First-principles data

At the PBEsol level, YLu2TaO7 in Cmcm shows an E_form of -3.49 eV atom⁻¹. According to r2SCAN+D3(BJ), KGeBiI6 in P312 (remark: doubtful: it includes the strain energy of another functional's geometry) has an E_form of -0.94 eV atom⁻¹. At the r2SCAN level, Ag3POTe3 in Cm shows an E_form of -0.28 eV atom⁻¹. At the SOGGA level, CdSnGePAs in P1 shows an E_form of 0.00 eV atom⁻¹. At the r2SCAN level, Ga8As3Sb5 in P3m1 shows an E_form of -0.27 eV atom⁻¹. At the mBEEF level, MnPt7 in I4/mmm (remark: doubtful: it includes the strain energy of another functional's geometry) shows an E_form of -0.28 eV atom⁻¹. According to rev-vdW-DF2, BaHgP in P63/mmc (remark: doubtful: it includes the strain energy of another functional's geometry) has an E_form of -0.58 eV atom⁻¹. According to PBEsol, Ir3CuAl4 in Pmmm has an E_form of -0.76 eV atom⁻¹. At the MACE-MPA-0 (machine-learned potential) level, Fe3Co3Pt2 in Pmm2 shows an E_form of -0.03 eV atom⁻¹. According to r2SCAN, Ba2Ag4Sn2SeS5Te2 in P1 (remark: doubtful: it includes the strain energy of another functional's geometry) has an E_form of -0.83 eV atom⁻¹. At the r2SCAN level, Sc4Ir3 in R-3m shows an E_form of -1.01 eV atom⁻¹. According to PBEsol, Ga2Al4N5P in P3m1 has an E_form of -0.93 eV atom⁻¹. According to PET-OMat-S (machine-learned potential), Rb2K2ZnP2 in R-3m has an E_form of -0.39 eV atom⁻¹. According to r2SCAN, Fe4CoMn4 in I4/mmm has an E_form of 0.60 eV atom⁻¹. At the MACE-MPA-0 (machine-learned potential) level, FePd3Au in Cmcm shows an E_form of -0.08 eV atom⁻¹. At the r2SCAN+SOC level, TaPd6Zn in P4/mmm shows an E_form of -0.49 eV atom⁻¹. According to BLYP, Co7AgCuSn3 in Imm2 (remark: doubtful: it includes the strain energy of another functional's geometry) has an E_form of 0.35 eV atom⁻¹. At the LDA level, Zn3InFeO6 in R3m (remark: doubtful: it includes the strain energy of another functional's geometry) shows an E_form of -1.71 eV atom⁻¹. At the PET-MAD-S 1.6 (machine-learned potential) level, Pd2Se in P63/mmc shows an E_form of -0.17 eV atom⁻¹. At the rev-vdW-DF2 level, HfZrSnS6 in R-3 shows an E_form of -1.28 eV atom⁻¹. According to PBEsol, CrNi3 in Pmmn has an E_form of -0.02 eV atom⁻¹. At the SOGGA level, HfZrMoN2 in Cm shows an E_form of -1.43 eV atom⁻¹. According to PBEsol, Hg3BeS4 in Amm2 has an E_form of -0.31 eV atom⁻¹. At the MS-PBEl level, V2Se3 in R-3 (remark: doubtful: it includes the strain energy of another functional's geometry) shows an E_form of -0.69 eV atom⁻¹. At the RPA@r2SCAN level, hexagonal magnesium diboride shows an E_form of -0.18 eV atom⁻¹. Experimentally, it has a formation enthalpy of -55.66 kJ/mol (calorimetry). According to MACE-MPA-0 (machine-learned potential), rhombohedral perovskite lanthanum aluminium oxide has an E_form of -3.47 eV atom⁻¹. In the lab, LaAlO3 (R-3c) shows a formation enthalpy of -3588 kJ/mol for La2Al2O6 (298 K). According to PBEsol, stannite Cu2CdSnSe4 in I-42m has an E_form of -0.34 eV atom⁻¹. At the MACE-MPA-0 (machine-learned potential) level, Mn4FeRu3Ni4Sn4 in P-43m shows an E_form of -0.08 eV atom⁻¹. At the HSE06 level, RbKNaSb in P-6m2 shows an E_form of -0.48 eV atom⁻¹. At the SevenNet-l3i5 (machine-learned potential) level, HfTi2Cr2N5 in R3m shows an E_form of -1.17 eV atom⁻¹. At the mBEEF level, MgIrLi2 in I4/mmm shows an E_form of -0.12 eV atom⁻¹. According to PET-OMAD-S (machine-learned potential), Sc4AuAg2Cd in R-3m has an E_form of -0.46 eV atom⁻¹.